## antifluorite lithium oxide, at 8 GPa
WC results
calculated band-gap energy: 5.31 eV
measured: Li2O (Fm-3m) at ambient pressure: band gap = 8.0 eV

## Zn4Bi3Sb (P-6m2)
PBE results
DOS within ~0.2 eV of E<sub>F</sub>: 0.376 states/eV per atom